First-principles data

- In3GaPSb3 (Pmm2): PBE longest In–neighbour distance in the first coordination sphere 2.837 Å
- body-centered cubic Mo, at 9 GPa: spline MEAM (force field) average volume per atom 15.4 Å^3/atom [observed: Mo (Im-3m) at ambient pressure: volume = 15.57 Å³/atom (diffraction)]
- CoGe3 (P42/mnm): WC calculated VBM–CBM gap 0.00 eV
- α-MnTe, no spin: PBE unit-cell edge length a 4.093 Å, c 4.912 Å, D_calc 8.508 g/cm^3, average nearest-neighbour interatomic distance 2.559 Å [observed: MnTe (NiAs type, P63/mmc): a = 4.12, c = 6.69 Å; MnTe (hexagonal, P63/mmc): density = 6.2 g/cm³]